DFT results

Within PBE+D3(BJ), β-Sb2Te3 (pressure: 1.5 GPa) is found to have a mean atomic volume of 29.4 Å³/atom. Experimentally, Sb2Te3 (R-3m) at ambient pressure has a volume of 31.97 Å³/atom (302 K, diffraction).
Within PBE, HfZrO4 (P-4m2, No. 115) ((001) biaxial strain, ε = -1.6%) is found to have a mean atomic volume of 11.0 Å³/atom.
ZrTiSiGe (Pm) (at 12 GPa) was studied in PBE, where its mean atomic volume equals 15.9 Å³/atom.
Within LDA, Hg3Se2Te (Imm2, No. 44) is found to have a mean atomic volume of 30.0 Å³/atom.
Ga4As3Bi (Pmm2, No. 25) ((001) biaxial strain, ε = -1.5%) was studied in r2SCAN, where its mean atomic volume equals 24.4 Å³/atom.
Mg5Se2Te3 (I-4m2) was studied in PBEsol, where its mean atomic volume equals 30.3 Å³/atom.
Within PBE, FeCoNi (P3m1, No. 156) is found to have a mean atomic volume of 11.2 Å³/atom.
Within LDA, antiperovskite ZnCNi3 is found to have a mean atomic volume of 10.0 Å³/atom.
Ti9Nb (P-6m2, No. 187) (under uniaxial strain of -3% in the [0001] direction) was studied in r2SCAN, where its mean atomic volume equals 17.2 Å³/atom.
Within PET-OMat-S (machine-learned potential), CrSnO3 (R3, No. 146) (remark: not the ground state) is found to have a mean atomic volume of 12.1 Å³/atom.
Within MACE-MPA-0 (machine-learned potential), orthorhombic KNbO3 is found to have a mean atomic volume of 13.7 Å³/atom. In the lab, KNbO3 (Amm2) shows a volume of 12.94 Å³/atom (diffraction).
Within r2SCAN, MgZrO3 (Cm, No. 8) ((001) biaxial strain, ε = -3.6%) is found to have a mean atomic volume of 11.6 Å³/atom.
Within WC, CsSnF3 (Pm-3m) is found to have a mean atomic volume of 20.7 Å³/atom. In experiments on CsSnF3 (P21/c), the volume is 22.72 Å³/atom (296 K, diffraction).
VMo2TaC4 (R3m, No. 160) ((10-10) biaxial strain, ε = -1.5%) was studied in PET-OMAD-S (machine-learned potential), where its mean atomic volume equals 9.9 Å³/atom.
VTaSe4 (Cmmm) (+0.75% uniaxial strain along [001]) was studied in CHGNet 0.3.0 (machine-learned potential), where its mean atomic volume equals 23.0 Å³/atom.
Ga4Se3S (Cm, No. 8) was studied in rev-vdW-DF2, where its mean atomic volume equals 24.1 Å³/atom.
Within LDA, AlB5N6 (Cm, No. 8) (pressure: 8 GPa) is found to have a mean atomic volume of 6.3 Å³/atom.
Within GFN1-xTB (tight binding), rocksalt VC (Fm-3m, No. 225) is found to have a mean atomic volume of 8.8 Å³/atom. As measured, it has a volume of 9.14 Å³/atom (diffraction).
Ge2C (I4/mmm) was studied in optB88-vdW, where its mean atomic volume equals 16.4 Å³/atom.
B3N2P (P3m1) was studied in PET-OMat-S (machine-learned potential), where its mean atomic volume equals 7.7 Å³/atom.
ZrTiO4 (I-4m2, No. 119) (under uniaxial strain of -2.4% in the [110] direction) was studied in PBEsol, where its mean atomic volume equals 12.7 Å³/atom.
scheelite-type NaO4I (pressure: 3 GPa) was studied in MACE-MPA-0 (machine-learned potential), where its mean atomic volume equals 14.2 Å³/atom. When NaO4I (I41/a) at ambient pressure is measured, the volume is 14.18 Å³/atom (diffraction).
SnZrS2 (R-3m, No. 166) (pressure: 0.5 GPa) was studied in LDA, where its mean atomic volume equals 21.0 Å³/atom.
Fe4Co3Mn (Im-3m, No. 229) was studied in r2SCAN+rVV10, where its mean atomic volume equals 11.4 Å³/atom.